First-principles data

## Sn2Cu5Ag in Amm2
vdW-DF-cx results
remark: doubtful
N(E) within ~0.2 eV of EF: 0.279 states/eV per atom

## calcium peroxide (CaO2) in Cmcm
PBEsol results
remark: without LO-TO splitting
top zone-centre optical mode: 898 1/cm

## ZnRu2Y2 in Immm, shear strain of +2.4% between the [010] and [100] directions
HSE06 results
min. optical phonon freq. at Γ (imag. as negative): 109.8 1/cm

## aluminum tetraoxycarbide (Al4CO4) in Cmc21, ε_[010] = -2%, uniaxial
PBEsol results
volume per atom: 12 Å3/atom
expt.: unstrained Al4CO4 (Cmc21): volume = 12.46 Å³/atom (diffraction)

## BaCdSn in Imm2
PBEsol results
min. optical phonon freq. at Γ (imag. as negative): 58.38 1/cm

## BiAlMg2O6 in R3
r2SCAN results
formation enthalpy: -2.3 eV/atom

## KLi2VO4 in I-42m
r2SCAN results
unit-cell parameter a: 5.305 angstrom
lattice parameter c: 7.069 angstrom
density: 2.803 g cm⁻³
mean distance to the closest neighbouring atom: 1.915 angstrom

## AuTlI2 in C2/m, ε_[001] = -0.5%, uniaxial
PBEsol results
remark: without LO-TO splitting
top zone-centre optical mode: 200 1/cm